Calculations on the point defect Te(Se) in ordered ZnS0.2Se0.8 (I-4, No. 82) (1 out of 16) with WC yield a theoretical maximum bandgap in the neighbourhood of the Fermi energy of 1.473 eV and a theoretical occupied-unoccupied gap of 1.473 eV. Measurements on ZnS0.2Se0.8 (P63mc) find a band gap of 2.84 eV (nanostructure, UV-vis absorption edge).

With AM05, we obtain for Na4AlGaF10 (C2/m) an average electron effective mass of 0.60 m_0.

With r²SCAN, we obtain for the point defect Cd(Hg) in MgHgZnTe3 (Cm, No. 8) (1 out of 6) a theoretical maximum bandgap in the neighbourhood of the Fermi energy of 1.328 eV and a theoretical occupied-unoccupied gap of 1.328 eV.

With PET-MAD-S 1.6 (machine-learned potential), we obtain for the point defect Sn(Pb) (6-fold site) in shandite-type Pd3Pb2Se2 (1 out of 8) a substitution energy of 0.12 eV.

Calculations on a thin film exposing the (100) face of BaPtGa3 (roughly 11 Å in thickness, outermost Ga sites occupied by In) with HSE12s yield a theoretical VBM–CBM gap of 0.00 eV.

Calculations on Sn substituting for Zn in Mg3Y3AgCuZn (P3) (1 in 6) with r²SCAN yield a N(E) within ~0.4 eV of E_F of 0.750 states/eV per atom.

Calculations on a thin film exposing the (100) face of Ba2Cu2O3 (with a thickness of about 13 Å, orientation given in the ordered crystal's own axes) with GGA-PBEsol yield an electron affinity (EA) of 1.72 eV.

Calculations on the (1 1 0) surface of Ba3Mg4La (P4/mmm, No. 123) (t_film = 8.8 Å) with r²SCAN yield a N(E) within ~0.2 eV of E_F of 1.230 states/eV per atom.

Calculations on the (1 1 1) surface of delta-TiH2 (t_film = 7.6 Å) with GGA-PBEsol (remark: doubtful: the average over energy may be far from the value at the Fermi level itself, and can even change the other way) yield a N(E) within ~0.2 eV of E_F of 0.736 states/eV per atom.

Calculations on Mg3Tl2Ga3 (C2/m, No. 12) with vdW-DF2 yield a N(E) within ~0.4 eV of E_F of 0.390 states/eV per atom.

Calculations on Pd4Ni (R-3m, No. 166) with r2SCAN+rVV10 yield a N(E) within ~0.4 eV of E_F of 0.986 states/eV per atom, a spin polarization near E_F of -35.25 % and a maximum local spin moment of 1.129 μB.

With HSE, we obtain for the point defect Mo(V) in ZrV2B2 (I4/mmm, No. 139) (1 out of 10) a substitution energy of 0.18 eV.

With r²SCAN, we obtain for Ti2Ni2Ga (P4/mbm, No. 127) a N(E) within ~0.4 eV of E_F of 0.590 states/eV per atom.

With GGA-PBEsol, we obtain for the point defect Nb(Ti) in ordered Zr0.75Ti0.25O2 (P-43m, No. 215) (1 out of 4) a total spin moment per cell of 1 μB and a maximum local spin moment of 0.205 μB.

Calculations on SrZn2F6 (P-31m, No. 162) with GGA-PBEsol yield a static dielectric constant κ of 7.7.

With GGA-PBEsol, we obtain for NaTl2CrCl6 (P-3m1) an average volume per atom of 27.7 Å³ per atom.

With PET-OMAD-S (machine-learned potential), we obtain for RuGeSi (P4/nmm, No. 129) a formation enthalpy of -0.36 eV atom⁻¹.

With RS-DDH, we obtain for As substituting for O (site 1 of 4) in Ba2MgO3 (C2/c) (1 in 12) (remark: doubtful: the k-mesh, or the interpolation on it, may be too coarse) a theoretical maximum bandgap in the neighbourhood of the Fermi energy of 1.982 eV, a total spin moment per cell of 0.000 μB and a maximum local spin moment of 0.000 μB.

Calculations on a sheet of ScOBr (Pmmn) (2 layers) with HSE06+D3(BJ) yield a theoretical E_g^dir of 4.932 eV and a harmonic average of the effective mass of holes over crystal directions of 1.050 m_0.

With GGA-PBEsol, we obtain for Zr3Fe2Rh (P4/mmm, No. 123) a transverse elastic wave velocity in the polycrystal of 2.482 km s⁻¹ and a Debye temperature from elastic constants of 330.0 K.

With HSE, we obtain for the point defect Vac(Pd)^× in HfPd2Cu (P4/mmm, No. 123) (supercell size: 32 atoms, reference: pure elements) (remark: doubtful: it includes the strain energy of another functional's geometry) an energy of formation of 2.69 eV.

With N12, we obtain for a thin film exposing the (100) face of CaPd2InGa (with a thickness of about 9 Å, orientation given in the ordered crystal's own axes) a N(E) within ~0.2 eV of E_F of 0.510 states/eV per atom.

With r²SCAN, we obtain for a neutral P-on-Si antisite in a sheet of SiP (64-atom cell) a work function of 4.26 eV.

Calculations on the point defect Cl(O) (site 2 of 3) in NaLi2AsO4 (Pmn2_1, No. 31) (1 out of 16) with r2SCAN+D3(BJ) (remark: doubtful: it includes the strain energy of another functional's geometry) yield a substitution energy of 2.95 eV.